Calculated properties

hybrid DFT (HSE06) gives LiGe2 (R-3m) (remark: doubtful: it includes the strain energy of another functional's geometry) a ΔH$_{f}$ of -0.09 eV/atom.
TM gives Ga2S2Te (Immm) a ΔH$_{f}$ of -0.40 eV/atom.
rev-vdW-DF2 predicts that Sc3TeS2 (P-3m1) (-2.25% biaxial strain in the (0001) plane, other dimensions held) has a density of states within about 0.4 eV of the Fermi energy of 0.574 states/eV per atom, a strain energy per atom of 10.51 meV per atom and an average in-plane stress (tensile positive) of -3.444 GPa.
hybrid DFT (HSE06) gives InTlCl$_{6}$ (R$\bar{3}$) (remark: doubtful: it includes the strain energy of another functional's geometry) a ΔH$_{f}$ of -0.88 eV/atom.
DFT (PBEsol) gives ScAlBr$_{6}$ (Fm$\bar{3}$m) (remark: doubtful) a hole effective mass m$_{h}$* harmonically averaged over directions of 0.981 m_0.
BLYP gives double perovskite Cs$_{2}$NaYBr$_{6}$ (+1.6% (001) biaxial strain) a calculated minimum direct band gap of 4.044 eV.
DFT (r2SCAN) gives BaSrAg2Sb2 (P-3m1) a unit-cell edge length a of 4.821 Å, a cell parameter along the c axis of 8.989 Å, a density of 6.280 g cm⁻³ and an average nearest-neighbor distance ⟨d$_{NN}$⟩ of 3.040 Å.
hybrid DFT (HSE06) gives Pt2ZnGa2 (P-3m1) a mean atomic volume of 16.3 Å³/atom.
DFT (r2SCAN) predicts that PtPd3Ni4 (I4/mmm) (+1.5% biaxial strain in the (001) plane) has a magnetic moment of 0.60 Bohr magnetons per atom.
DFT (r2SCAN) predicts that Ca2TiRh3 (R-3m) (+1.2% biaxial strain in the (11-20) plane) has a density of states within about 0.2 eV of the Fermi energy of 0.767 states/eV per atom, a strain energy per atom of 3.033 meV per atom and an average in-plane stress (tensile positive) of 2.326 GPa.
hybrid DFT (HSE06) gives CsNa$_{2}$SbSe$_{4}$ (I$\bar{4}$2m) a unit-cell edge length a of 7.688 Å, a cell parameter along the c axis of 9.300 Å, a density of 3.725 g cm⁻³, an average nearest-neighbor distance ⟨d$_{NN}$⟩ of 2.745 Å, a min. Se–1NN distance of 2.477 Å and a longest Se–neighbour distance in the first coordination sphere of 2.477 Å.
SG4 predicts that ordered Ta$_{0.5}$Nb$_{0.5}$W (Pmmm) ((001) in-plane biaxial strain of +3%, no out-of-plane cell relaxation) has a density of states within about 0.2 eV of the Fermi energy of 0.785 states/eV per atom, a mean magnitude of the group velocity on the Fermi surface of 6.062 10⁵ m/s, a strain energy per atom of 47.10 meV per atom and an average in-plane stress (tensile positive) of 14.62 GPa.
DFT (PBEsol) predicts that LiNbPt$_{2}$ (P4/mmm) ((001) in-plane biaxial strain of +2%, no out-of-plane cell relaxation) has a density of states within about 0.2 eV of the Fermi energy of 0.609 states/eV per atom, a mean magnitude of the group velocity on the Fermi surface of 5.348 10⁵ m/s, a strain energy per atom of 12.31 meV per atom and an average in-plane stress (tensile positive) of 6.472 GPa.
rVV10 predicts that C$_{12}$H$_{16}$ZnN$_{2}$S$_{8}$ (C2/m) (remark: doubtful) has a hole effective mass m$_{h}$* harmonically averaged over directions of 1.930 m_0.
DFT (r2SCAN) gives Ag$_{9}$Cu (C2/m) (+2% strain along the [001] axis, no transverse cell relaxation) a density of states within about 0.2 eV of the Fermi energy of 0.239 states/eV per atom, a strain energy per atom of 3.020 meV per atom and an axial stress under uniaxial loading (tensile positive) of 2.825 GPa.
HSE06+D3 gives Pt5S8Se2 (P-3m1) a calculated band-gap energy of 1.15 eV.
DFT (r2SCAN) predicts that ordered Al$_{0.5}$Ga$_{0.5}$N (P3m1) (pressurized to 3 GPa) has a conduction-band effective mass of 0.25 m_0.
rev-vdW-DF2 gives VHfNbS$_{6}$ (R3) a unit-cell edge length a of 5.915 Å, a cell parameter along the c axis of 17.28 Å, a density of 4.899 g cm⁻³ and an average nearest-neighbor distance ⟨d$_{NN}$⟩ of 2.430 Å.
DFT (LDA) gives GaAl$_{5}$P$_{4}$Sb$_{2}$ (Cm) (remark: doubtful: it includes the strain energy of another functional's geometry) a ΔH$_{f}$ of -0.37 eV/atom.
Experimentally, C18H8N4O2 (C2/m) has a volume of 10.04 Å³/atom (296 K, diffraction). r2SCAN+D4 predicts that C$_{18}$H$_{8}$N$_{4}$O$_{2}$ (C2/m) has a mean atomic volume of 9.6 Å³/atom.
When ZrO2 (P21/c) is measured, the volume is 11.70 Å³/atom (diffraction). N12 predicts that anatase-type ZrO2 (I41/amd) has a mean atomic volume of 14.0 Å³/atom.
DFT (PBEsol) gives CaSnN₂ (P4/nmm) (remark: doubtful: the cell is unstable against strain in DFT) an elastic constant C$_{11}$ of 73.97 GPa, an elastic constant C$_{12}$ of 199.6 GPa, an elastic constant C$_{13}$ of 59.08 GPa, an elastic constant C$_{33}$ of 217.4 GPa and an elastic constant C$_{44}$ of 36.64 GPa.
r2SCAN-L predicts that Pd$_{9}$AgBi$_{2}$ (P4/mmm) (pressurized to 8 GPa) has a calculated band-gap energy of 0.00 eV.
rMS-RPBEl predicts that Ti$_{3}$Co$_{2}$Cu (P4/mmm) has a density of states within about 0.2 eV of the Fermi energy of 1.182 states/eV per atom.